When HgIn2Se4 [I-4] is calculated with revPBE+D3, the E_form is -0.4 eV atom⁻¹.
We ran vdW-DF2 on perovskite CsCaCl3 and found that its calculated minimum direct band gap is 5.30 eV.
We ran LDA, Reuss's bound, as under hydrostatic pressure on calcite-type CdCO3 and found that its B0 is 109 GPa. When it is measured, the bulk modulus is 98 GPa (powder, 295 K, X-ray P-V data to 7.3 GPa).
When LaVI5O16 [No. 14] is calculated with B3LYP, the local spin moment on V is 0.70 μB.
When zero-dimensional perovskite Cs4PbBr6 [No. 167] is calculated with LDA (remark: the highest polar mode's), the TO phonon frequency at Γ is 114 cm⁻¹.
We ran RPBE on rock-salt NaI and found that its calculated minimum direct band gap is 3.65 eV. When it is measured, the band gap is 5.9 eV (at an uncertain temperature).
We ran MS2 on kagome-staircase Ni3V2O8 and found that its B0 is 144 GPa. When Ni3V2O8 (Cmce) is measured, the bulk modulus is 143 GPa (powder, high-pressure X-ray diffraction to 7.6 GPa).
When antifluorite Rb2S [Fm-3m] is calculated with optB86b-vdW, the cell volume per atom is 38 Å^3/atom. When Rb2S (Fm-3m) is measured, the volume is 37.31 Å³/atom (diffraction).
When α-MnMoO4 is calculated with GGA-PBEsol, the calculated band-gap energy is 1.2 eV.
When L21 Ni2MnGa is calculated with vdW-DF2, the magnetic moment is 1.0 μB/atom. As measured, Ni2MnGa (Fm-3m) has a saturation moment per atom of 1 μB (bulk samples).
We ran r²SCAN+rVV10 on CsGdZnTe3 [No. 63] and found that its calculated band-gap energy is 1.8 eV. Measurements on it find an optical gap of 2.13 eV (at an unstated temperature, by optical absorption, on a single crystal).
When T′-Nd2CuO4 [No. 139] is calculated with rVV10, the cell volume per atom is 14 Å^3/atom. When it is measured, the volume is 13.57 Å³/atom (293 K, diffraction).
When YCl3 [No. 12] is calculated with r²SCAN, the cell volume per atom is 32 Å^3/atom. In experiments on it, the volume is 31.05 Å³/atom (diffraction).
When Cd2SiO4 [Fddd] is calculated with r²SCAN+D4, the unit-cell parameter a is 5.993 Å, the b is 9.767 Å and the c-axis length is 11.856 Å. Experiment gives it a = 6.011 Å (single crystal, single-crystal X-ray diffraction, on the paper's own axes).
We ran B3LYP on antifluorite Mg2Sn [Fm-3m] and found that its stiffness matrix element C33 is 83.5 GPa, its stiffness matrix element C44 is 35.9 GPa and its stiffness matrix element C66 is 35.9 GPa. In the lab, it shows a C44 of 36.6 GPa (300 K).
When Na2Ti6O13 [No. 12] is calculated with HSE06+D3, the E_form is -3.0 eV atom⁻¹. In experiments on it, the formation enthalpy is -6320 kJ/mol (powder, 298.15 K, hydrofluoric acid solution calorimetry).